FeH3C4PO4 (Cc): theory against experiment

Volume
- calculated, SevenNet-l3i5+D3(BJ) (machine-learned potential): 13.14 Å³/atom
- calculated, rVV10: 13.39 Å³/atom
- calculated, r2SCAN+rVV10: 13.07 Å³/atom
- calculated, r2SCAN+D3(BJ): 13.23 Å³/atom
- calculated, HSE06+D3: 13.93 Å³/atom
- experiment: 14.06 Å³/atom (123 K, diffraction)